{"formula": "W3O5(PO4)2", "sg": "P2_1/c", "xc": "r2SCAN+rVV10", "spin polarization of the current (negative for minority spin) [%]": 59, "root mean square Fermi velocity [10⁵ m/s]": 5.51, "lowest intraband plasma frequency over all polarization directions [eV]": 0.24, "resistivity–MFP product [10⁻¹⁶ Ω m²]": 37.3, "ρλ along the best axis [10⁻¹⁶ Ω m²]": 19.9, "ħω_p (max) [eV]": 3.78}
{"formula": "Ti3Si", "sg": "I-4", "xc": "r2SCAN", "net magnetic moment μ [μB/atom]": 0.00}
{"formula": "Re2RuIr", "sg": "P-6m2", "xc": "r2SCAN", "modulus of rigidity [GPa]": 213, "elastic modulus (E) [GPa]": 539}
{"formula": "Mg2Ir3Sb(10-10) surface", "sg": "P-3m1", "xc": "r2SCAN", "work function [eV]": 4.14}
{"formula": "BaPbLa2Ga2O8", "sg": "P2_1", "xc": "r2SCAN", "bulk modulus K [GPa]": 96}
{"formula": "Be4SeO7", "sg": "P6_3mc", "xc": "r2SCAN", "bulk modulus K [GPa]": 204}
{"formula": "Li5SbO5", "sg": "C2/m", "xc": "G0W0@r2SCAN (with r2SCAN's spin-orbit coupling added)", "calculated min. direct gap (G0W0, incl. SOC) [eV]": 6.42, "calculated E_g,dir − E_g (G0W0+SOC) [eV]": 0.35}
{"formula": "thortveitite (Sc2Si2O7)", "sg": "C2/m", "case": "temperature: 300", "xc": "r2SCAN", "lattice contribution to the c-axis thermal conductivity at 300 K from Boltzmann transport theory at the r2SCAN level [W m⁻¹ K⁻¹]": 11.28, "κ_lat/α_linear (r2SCAN, 300 K) [MW/m]": 3.85, "measured": "thermal conductivity = 9.3 W/(m K) (polycrystal, 295 K, steady-state thermoreflectance)"}
{"formula": "MgIn2P4", "sg": "I-42d", "xc": "HSE06", "calculated minimum direct energy gap [eV]": 1.86}
{"formula": "Ga2IrNb3O12", "sg": "P2_1/c", "xc": "r2SCAN", "mean atomic volume [A^3/atom]": 11.1}
{"formula": "YbMgB24C4(011) surface", "sg": "Imm2", "xc": "r2SCAN", "remark": "may be polar", "surface energy σ [J m⁻²]": 3.05}
{"formula": "PdBi3", "sg": "Pnma", "xc": "r2SCAN+rVV10", "modulus of rigidity [GPa]": 14, "elastic modulus (E) [GPa]": 39}
{"formula": "Fe3Co3Rh2", "sg": "P4/mmm", "xc": "r2SCAN", "mean atomic volume [A^3/atom]": 12.3}
{"formula": "Hf6Fe15Ga8", "sg": "Fm-3m", "xc": "r2SCAN", "maximum local magnetic moment [μ_B]": 2.33, "magnetization [T]": 0.67, "magnitude of the spin polarization at the Fermi level [%]": 5, "ferromagnetic stabilization energy relative to the lowest competing magnetic order [meV per magnetic atom]": -23.4}
{"formula": "Al2Te5", "sg": "I4/m", "xc": "r2SCAN+rVV10", "calculated minimum direct energy gap [eV]": 1.71}
{"formula": "Sm4Ti3O12", "sg": "R-3", "xc": "r2SCAN", "ρ_calc [g/cm3]": 7.04, "energy relative to the most stable decomposition products [meV per atom]": 30}
{"formula": "Cs4Al2O4(O2)", "sg": "C2/m", "xc": "r2SCAN0", "enthalpy of formation [eV atom⁻¹]": -2.18}
{"formula": "MgBeSn2P4", "sg": "I-4", "xc": "a model fitted to full electron-phonon transport (PBEsol, on bands fitted to HSE06's, with spin-orbit coupling)", "peak n-type power factor (PF) [μW/(cm K²)]": 18}
{"formula": "Sc4Nb5C4N5", "sg": "P-3m1", "xc": "anisotropic Eliashberg theory in PBEsol", "T_c (aniso. Eliashberg) [K]": 10.7}
{"formula": "Os4Te3Se5", "sg": "P1", "xc": "r2SCAN+rVV10, harmonic", "lowest cell-doubling phonon frequency (r2SCAN, negative if imaginary) [cm-1]": 71, "largest vibrational wavenumber at the Brillouin-zone centre (r2SCAN, LO shift omitted) [cm-1]": 251, "r2SCAN frequency of the lowest optical mode at Γ (negative values denote imaginary frequencies) [cm-1]": 110, "mean vibrational frequency from the r²SCAN functional [cm-1]": 183, "zero-point energy (ZPE) calculated with r2SCAN [meV per atom]": 34.0, "high-to-low edge ratio of the lowest-lying vibrational band gap at the r2SCAN level (1 if no gap opens)": 1}
{"formula": "Hf3Co3SnSb2", "sg": "Imm2", "xc": "r2SCAN", "bulk modulus K [GPa]": 146}
{"formula": "HgZn2Se3", "sg": "P4_2/mnm", "xc": "HSE06", "calculated minimum direct energy gap [eV]": 1.57, "bandgap calculated with spin–orbit coupling (SOC) [eV]": 1.44}
{"formula": "CsBaCuO2", "sg": "Pnma", "case": "temperature: 300", "xc": "HSE06", "lattice thermal conductivity (LTC) along the highest-LTC direction, HSE06-BTE, 300 K [W m⁻¹ K⁻¹]": 1.74, "average isotopically pure lattice thermal conductivity at 300 K (BTE, HSE06) [W m⁻¹ K⁻¹]": 1.61, "four-phonon scattering fraction for heat-carrying phonons at 300 K (BTE, HSE06) [%]": 10.4, "Λ_50 at 300 K (phonon BTE, HSE06) [nm]": 20.4, "300 K lattice thermal conductivity (LTC) along a from the Peierls–Boltzmann equation using HSE06 [W m⁻¹ K⁻¹]": 1.34, "κ_lat along the b axis at 300 K from the phonon Boltzmann equation in HSE06 [W m⁻¹ K⁻¹]": 1.74}
{"formula": "BaCu2O4", "sg": "Cmmm", "case": "temperature: 300", "xc": "Boltzmann equation in r2SCAN", "orientation-averaged phonon thermal conductivity at 300 K from r²SCAN Boltzmann transport calculations [W m⁻¹ K⁻¹]": 12.31, "smallest principal value of the lattice thermal conductivity tensor at 300 K calculated with the r²SCAN functional [W m⁻¹ K⁻¹]": 4.25, "ratio of the largest to the smallest principal lattice thermal conductivity at 300 K calculated with r2SCAN": 6.3, "average frequency-normalised phonon broadening at 300 K at the r2SCAN level [%]": 1.4, "r2SCAN BTE coherent share of κ_lat at 300 K [%]": 2.20}
{"formula": "Pd3Au2Cd", "sg": "P4/nmm", "xc": "r2SCAN", "mean atomic volume [A^3/atom]": 16.4}
{"formula": "MgZnO2", "sg": "P4/nmm", "xc": "G0W0 with spin-orbit coupling", "calculated electronic band gap [eV]": 4.46, "measured": "Mg0.5Zn0.5O (alloy): band gap = 4.5 eV (film)"}
{"formula": "Li6Hf2Zr5TiNi8In6Pb2", "sg": "Cm", "xc": "HSE06", "enthalpy of formation [eV atom⁻¹]": -0.43}
{"formula": "Nb3W", "sg": "Fm-3m", "case": "(210) surface", "xc": "PBEsol", "surface energy σ [J m⁻²]": 2.90}
{"formula": "TaMoB2", "sg": "Amm2", "case": "spin-orbit: if heavy", "xc": "the Boltzmann equation for a metal (r2SCAN, scaled by Ziman's formula, with PBEsol's spin-orbit correction)", "ρ_ph(77 K) from Ziman's resistivity formula [uOhm cm]": 1.45}
{"formula": "Y2CF2", "sg": "P6_3mc", "xc": "r2SCAN", "modulus of rigidity [GPa]": 68, "elastic modulus (E) [GPa]": 167}
{"formula": "In7As5S3", "sg": "Cm", "xc": "G0W0 with spin-orbit coupling", "calculated electronic band gap [eV]": 0.53}
{"formula": "BaTaNbO6", "sg": "P-1", "xc": "r2SCANh", "static dielectric constant κ": 15.9}